Simulation summary

| Formula | Space group | System | measured | Method | Result |
|---|---|---|---|---|---|
| intermetallic Ti4RuAu | P4/mmm | - | - | r²SCAN | lattice parameter along the a axis 3.042 Å; unit cell dimension c 10.45 Å; density ρ 8.408 g/cm3; average distance from each atom to its closest neighbor 2.735 Å |
| Cu2InAlO4 (copper indium aluminum oxide) | P2/m | (100) biaxial strain, ε = +1% | - | r²SCAN | lattice parameter along the a axis 5.385 Å; lattice parameter b 3.089 Å; unit cell dimension c 6.048 Å; density ρ 5.813 g/cm3; average distance from each atom to its closest neighbor 1.897 Å; shortest bond length from O to its first coordination sphere 1.848 Å |
| HfSn4Se10 | P-3m1 | +1.5% biaxial strain in the (0001) plane | - | r2SCAN+D3(BJ) | lattice parameter along the a axis 3.866 Å; unit cell dimension c 30.77 Å; density ρ 6.019 g/cm3; average distance from each atom to its closest neighbor 2.717 Å; shortest bond length from Sn to its first coordination sphere 2.723 Å; maximum distance from Sn to its first-shell neighbors 2.724 Å |
| Ba2AgB2O6 | C2/m | - | - | r²SCAN | lattice parameter along the a axis 10.58 Å; lattice parameter b 5.180 Å; unit cell dimension c 6.351 Å; density ρ 5.280 g/cm3; average distance from each atom to its closest neighbor 1.680 Å; ∠(a, c) of the conventional cell 115.3 degrees |
| SrCaCu2As2 (strontium calcium copper arsenide) | P-3m1 | - | - | r²SCAN | lattice parameter along the a axis 4.207 Å; unit cell dimension c 8.254 Å; density ρ 5.312 g/cm3; average distance from each atom to its closest neighbor 2.678 Å |
| In4GaP4Sb | R3m | - | - | r²SCAN | lattice parameter along the a axis 4.198 Å; unit cell dimension c 51.81 Å; density ρ 4.880 g/cm3; average distance from each atom to its closest neighbor 2.528 Å |
| Pt5S8Se2 | P-3m1 | at 1 GPa | - | HSE06+D3 | lattice parameter along the a axis 3.567 Å; unit cell dimension c 24.89 Å; density ρ 8.418 g/cm3; average distance from each atom to its closest neighbor 2.393 Å; shortest bond length from Pt to its first coordination sphere 2.375 Å; maximum distance from Pt to its first-shell neighbors 2.466 Å |
| S2As2O9 | P2_1/c | at p = 2 GPa | - | r2SCAN+D3(BJ) | lattice parameter along the a axis 6.573 Å; lattice parameter b 6.428 Å; unit cell dimension c 15.69 Å; density ρ 3.589 g/cm3; average distance from each atom to its closest neighbor 1.538 Å; shortest bond length from O to its first coordination sphere 1.431 Å |
| Cd3Zn2Se3Te2 | R3m | at p = 4 GPa | - | r²SCAN | lattice parameter along the a axis 3.936 Å; unit cell dimension c 49.32 Å; density ρ 7.230 g/cm3; average distance from each atom to its closest neighbor 2.772 Å |
| Nb5B6 (niobium boride) | Cmmm | - | - | r²SCAN | lattice parameter along the a axis 3.154 Å; lattice parameter b 22.79 Å; unit cell dimension c 3.304 Å; density ρ 7.402 g/cm3; average distance from each atom to its closest neighbor 2.098 Å; shortest bond length from Nb to its first coordination sphere 2.371 Å |
| intermetallic BaYCu2Ga2 | P-3m1 | uniaxial [1-100] strain of +2.4% | - | r²SCAN | lattice parameter along the a axis 4.561 Å; unit cell dimension c 7.815 Å; density ρ 5.919 g/cm3; average distance from each atom to its closest neighbor 2.798 Å; shortest bond length from Ba to its first coordination sphere 3.581 Å; maximum distance from Ba to its first-shell neighbors 3.907 Å |
| RhBiSe (rhodium bismuth selenide) | P2_13 | at p = 6 GPa | RhBiSe (P213) at ambient pressure: a = 6.283 Å; RhBiSe (pyrite type, P213) at ambient pressure: density = 10.47 g/cm³ (298 K, ordered, X-ray density) | HSE | lattice parameter along the a axis 6.198 Å; density ρ 10.90 g/cm3; average distance from each atom to its closest neighbor 2.546 Å; shortest bond length from Se to its first coordination sphere 2.496 Å; maximum distance from Se to its first-shell neighbors 2.698 Å; relative volume change -4.441 % |
| Ti4VC2N3 | R3m | - | - | r²SCAN | lattice parameter along the a axis 3.010 Å; unit cell dimension c 36.69 Å; density ρ 5.338 g/cm3; average distance from each atom to its closest neighbor 2.107 Å |
| intermetallic Co2Ag2Cu3 | R3m | - | - | GGA-PBEsol | lattice parameter along the a axis 2.625 Å; unit cell dimension c 44.89 Å; density ρ 9.745 g/cm3; average distance from each atom to its closest neighbor 2.549 Å; shortest bond length from Co to its first coordination sphere 2.487 Å; maximum distance from Co to its first-shell neighbors 2.715 Å |
| CsAgS3 | C2/c | - | - | HSE | lattice parameter along the a axis 6.218 Å; lattice parameter b 13.74 Å; unit cell dimension c 7.734 Å; density ρ 3.639 g/cm3; average distance from each atom to its closest neighbor 2.428 Å; ∠(a, c) of the conventional cell 111.4 degrees |
| Mg3WN4 | C2/m | +1% biaxial strain in the (001) plane | - | HSE | lattice parameter along the a axis 9.004 Å; lattice parameter b 7.193 Å; unit cell dimension c 6.020 Å; density ρ 5.328 g/cm3; average distance from each atom to its closest neighbor 1.954 Å; shortest bond length from W to its first coordination sphere 1.858 Å |